With vdW-DF-cx, we obtain for kagome Fe3Sn2 a local spin moment on Fe of 2.10 μB. When it is measured, the ordered moment is 2.02 μB (rhombohedral, for Fe, 4.2 K).
With vdW-DF2, we obtain for Ga1 Li1 O2 (Pna21, No. 33) a calculated smallest direct gap of 2.96 eV. Measurements on it find a band gap of 5.6 eV (orthorhombic).
With HSE06+D3, we obtain for NaCl-type SrSe a compression modulus of 49 GPa. In the lab, SrSe (Fm-3m) shows a bulk modulus of 46.7 GPa (298 K, isothermal).
Calculations on BaMnF4 (Cmc21) with PBE0 yield an atomic volume of 16 Å³/atom. In the lab, it shows a volume of 16.13 Å³/atom (296 K, diffraction).
Calculations on NaCl-type NaBr with LDA yield a formation energy of -1.6 eV atom⁻¹. Experiment gives it a formation enthalpy of -361 kJ/mol (cubic, 298 K).
Calculations on h-HoMnO3 with rev-vdW-DF2 (remark: 4f levels left out) yield a calculated energy band gap of 0.6 eV. Measurements on it find an optical gap of 1.35 eV (powder, absorption edge).
Calculations on monoclinic ZnAs2 with HSE06 yield a calculated energy band gap of 0.9 eV. As measured, it has a band gap of 0.92 eV.
With HSE06, we obtain for α-P4S3 (remark: it relaxed far from the starting structure) a unit cell dimension a of 11.164 Å, a lattice parameter b of 10.133 Å and a c of 16.287 Å. As measured, it has a = 10.456, b = 9.548, c = 13.625 Å (diffraction, on the paper's own axes).